| Crystal | Space group | lab value | Functional | Atomic volume [Å³/atom] |
|---|---|---|---|---|
| Ti3Ag2 | I4/mmm | - | r2SCAN | 17.1 |
| V₅Re₄ | No. 139 | - | r2SCAN | 13.8 |
| Ca₂PtGe₂Si | No. 69 | - | r2SCAN | 21.6 |
| K2NiCrSe4 | Fddd | - | r2SCAN+rVV10 | 25.8 |
| ZnAu₂F₁₂ | No. 15 | - | r2SCAN | 13.1 |
| Li₂PrDyO₂Se₂ | No. 99 | - | r2SCAN | 17.7 |
| Fr₃Rb₂AtO₆ | No. 12 | - | r2SCAN | 23.1 |
| KCuPuS₃ | No. 63 | - | r2SCAN | 23.8 |
| TaNbMo₄ | No. 65 | - | r2SCAN | 16.3 |
| Mn₄Pd₁₅Bi | No. 123 | - | r2SCAN | 15.3 |
| Hf₆CuTe₂ | No. 189 | - | r2SCAN | 20.6 |
| BaTaS₃ | No. 62 | BaTaS3 (P63/mmc): volume = 23.31 Å³/atom (diffraction) | r2SCAN | 22.9 |
| V₂W₄Al₃C₃ | No. 15 | - | r2SCAN | 12.8 |
| K₃Y₂US₆ | No. 12 | - | r2SCAN+rVV10 | 26.1 |
| EuInCl₃ | No. 63 | - | r2SCAN+rVV10 | 29.5 |
| KCrOsO6 | P312 | - | r2SCAN | 14.7 |
| Tl3Bi2CrS6 | C2/m | - | r2SCAN+rVV10 | 24.5 |
| TlNpH₂F₈ | No. 2 | - | r2SCAN+rVV10 | 14.6 |
| Ti2Pt9Zn | P4/mmm | - | r2SCAN | 14.9 |
| Ba3CaRe2N6 | P-3m1 | - | r2SCAN | 20.7 |
| Cs₂MnI₄ | No. 11 | - | r2SCAN+U+rVV10 | 46.4 |
| Cs4SrCl6 | R-3c | - | r2SCAN+rVV10 | 37.2 |
| Cu₃GeO₄ | No. 31 | - | r2SCAN+U | 11.6 |
| Sr₂La₂Cu₃FeO₁₀ | No. 55 | - | r2SCAN+U | 12.6 |
| MgRuIn₂ | No. 63 | - | r2SCAN | 19.6 |
| K2PbUBr8 | P2/m | - | r2SCAN+U | 39.7 |
| Sc6C2AsSe3 | C2/m | - | r2SCAN | 17.8 |
| ScFe₂CoC | No. 123 | - | r2SCAN | 11.8 |
| HfRh₆Ga₅ | No. 65 | - | r2SCAN | 14.1 |
| KLiHg₂Br₆ | No. 148 | - | r2SCAN+rVV10 | 31.4 |
| aravaipaite (Pb₃AlF₉·H₂O) | No. 2 | volume = 13.00 Å³/atom (diffraction) | r2SCAN | 12.9 |
| Nb₃Mo₇ | No. 12 | - | r2SCAN | 16.2 |